Computed values

The (110) surface of HfSnS4 (Imma) (5.2 Å film) was studied in r²SCAN, where its E_vac − E_CBM equals 4.68 eV.
HfN2Ti(010) (C2/m, No. 12) (9.3 Å film) was studied in r²SCAN, where its computed electronic band gap equals 0.00 eV.
Within r²SCAN, Mn substituting for Ti (MnTi) in thorium titanate (ThTi2O6) (C2/c, No. 15) (1 in 8) is found to have an energy of substitution of 3.92 eV.
A neutral Fe vacancy defect (VFe) in Co3Fe (Pm-3m, No. 221) (32-atom cell) was studied in GGA-PBEsol, where its average outward movement of the atoms coordinating the defect site equals -0.052 Å and its maximum displacement of a host atom from its unrelaxed position equals 0.052 Å.
WMo2 (Fmmm) was studied in GGA-PBEsol, where its electronic density of states near the Fermi level (within about 0.2 eV) equals 0.573 states/eV per atom and its avg. Fermi velocity vF equals 7.324 10⁵ m/s.
Within GGA-PBEsol, Cl substituting for B (ClB) (next to 6 Cr and 3 Ti) in BCrTi (P-62m, No. 189) (11.1% Cl) is found to have an electronic density of states near the Fermi level (within about 0.4 eV) of 0.664 states/eV per atom, a spin polarization near the Fermi level of -4.14 %, a total magnetic moment per cell of 10.07 μ_B and a largest atomic spin magnetic moment of 1.422 μ_B.
Within PBE+D3(BJ), a 2D slab of 1T-hafnium diselenide (2 layers) is found to have an electron effective mass of 0.32 m_0.
Within GGA-PBE, a (10-10) slab of moncheite (platinum ditelluride) (14.0 Å film) is found to have a vacuum work function of 4.87 eV. Experiment gives PtTe2 (1T, P-3m1) a work function of 4.65 eV (single crystal, (001) face, ultraviolet photoelectron spectroscopy).